With r²SCAN, we obtain for LaYPt4Ga4 (space group P4/nmm) (2 + 2 superlattice) a volume per atom of 18.8 Å^3/atom.
Calculations on Fe3Co4Cu (space group P4/mmm) with PBEsol yield a net magnetic moment μ of 1.76 Bohr magnetons per atom.
Calculations on Hf3Pt2Ni (space group P21/m) with r²SCAN+rVV10 yield a calculated band-gap energy of 0.00 eV.
With r²SCAN, we obtain for hafnium nickel germanide (HfNiGe) (space group No. 187) a volume per atom of 15.2 Å^3/atom.
With PBEsol, we obtain for rock-salt YN (space group Fm-3m) a volume per atom of 14.3 Å^3/atom. Measurements on it find a volume of 14.65 Å³/atom (diffraction).
With HSE06, we obtain for the Nb-Mo-Al compound NbMo2Al (space group No. 123) a Debye temperature ΘD from the average sound velocity of 393.9 K.
With HSE06, we obtain for Cr4BC (space group P4/nbm) (1 + 1 superlattice) a density of states N(E) averaged over approximately EF ± 0.4 eV of 0.511 states/eV per atom.
Calculations on a two-dimensional crystal of neptunyl fluoride (parallel-stacked bilayer, O on top of F) with HSE06 yield a net magnetic moment μ of 0.20 Bohr magnetons per atom.